Computed values

Crystal	Space group	Case	Theory	Remark	Result	expt.
O1-NiO2	-	-	HISS+SOC	-	calculated Eg 3.0 eV	-
monoclinic Cu2AlGaO4	P2/c	2 + 2 superlattice	DFT (PBEsol)	-	E_form -1.7 eV/atom	-
defect chalcopyrite HgGa2S4	-	-	PET-OMat-S (machine-learned potential)	-	atomic volume 24 Å³/atom	volume 22.21 Å³/atom (diffraction)
tetragonal LaRhPdBiAs	P4/nmm	-	r2SCAN meta-GGA	-	density of states within about 0.4 eV of the Fermi energy 0.415 states/eV per atom	-
tetragonal Sr2Zn2In4SnPb	P4mm	2 + 2 superlattice	PET-OMat-S (machine-learned potential)	-	atomic volume 28 Å³/atom	-
SnGeTe2	-	sheet	mTASK	doubtful	ionization potential 4.7 eV	-
rhombohedral V3Mo3RhGa	R-3	2 + 2 superlattice	DFT (PBEsol)	-	atomic volume 14 Å³/atom	-
orthorhombic ordered Zr0.5Ti0.5Ge	Pmma	-	DFT-LDA	-	atomic volume 17 Å³/atom	-
La2Ni2SnSiN2	P4mm	1 + 1 superlattice	DFT-LDA	-	density of states within about 0.4 eV of the Fermi energy 0.432 states/eV per atom	-
orthorhombic InNbO4	Cmcm	-	DFT (PBEsol)	-	E_form -2.2 eV/atom	-
hexagonal NaLaNiCuAs2	P-6m2	2 + 2 superlattice	OFR2	-	E_form -0.7 eV/atom	-
hexagonal Ni3Pd3Cd2	P-6m2	1 + 1 superlattice	PBEsol+DMFT	-	largest screened d-shell local moment in the paramagnetic phase 0.580 μ_B; maximum instantaneous local moment of a d shell 1.013 μ_B; effective mass enhancement 3.503	-
MnNiN	P21212	2 + 2 superlattice	SevenNet-0 (machine-learned potential)	-	K0 159 GPa	-
tetragonal CrRu2Zn2	I4/mmm	-	r2SCAN meta-GGA	-	E_form 0.0 eV/atom	-
monoclinic Sr2CaIn2Sb4	C2/m	-	r2SCAN meta-GGA	-	atomic volume 33 Å³/atom	-
tetragonal MgCu2SnS4	P-42m	-	rSCAN	doubtful: it includes the strain energy of another functional's geometry	E_form -0.8 eV/atom	-
triclinic Ag2AlFeCl6I2	P1	1 + 1 superlattice	DD-RSH-CAM	-	maximum local spin moment 4.282 μ_B	-
AgCu2InBi2	P-4m2	-	r2SCAN-L	-	reflectance at 589 nm 69.61 %; index of refraction n for 589 nm light 1.939; k (589 nm) 4.109; index of refraction n for 193 nm light 0.817; k (193 nm) 1.860	-
monoclinic PbSnTeSe	Cm	-	HSE06 hybrid DFT	-	calculated Eg 0.9 eV	-
BaSrPb4	P2/m	1 + 1 superlattice	vdW-DF2	-	Voigt–Reuss–Hill shear modulus 12.17 GPa; Hill Young's modulus EH 31.50 GPa; Hill-averaged Poisson ratio 0.294; vL (polycrystal) 2.416 km/s; vt (polycrystal) 1.305 km/s; ΘD (elastic) 125.9 K	-
Po2Bi2S	-	sheet, two layers, turned 180°, Po over Po	MS0	-	electron affinity (EA) 4.4 eV	-
rhombohedral NbVSe4	R3m	1 + 1 superlattice	r2SCAN+D3(BJ)	-	net spin moment 0.2 μ_B/atom	-
trigonal ordered Hf0.5Ti0.5S2	P-3m1	2 + 2 superlattice	r2SCAN+rVV10	-	density of states within about 0.4 eV of the Fermi energy 0.334 states/eV per atom	-
trigonal Na2TiAlTe4	P-3m1	1 + 1 superlattice	r2SCAN meta-GGA	-	atomic volume 27 Å³/atom	-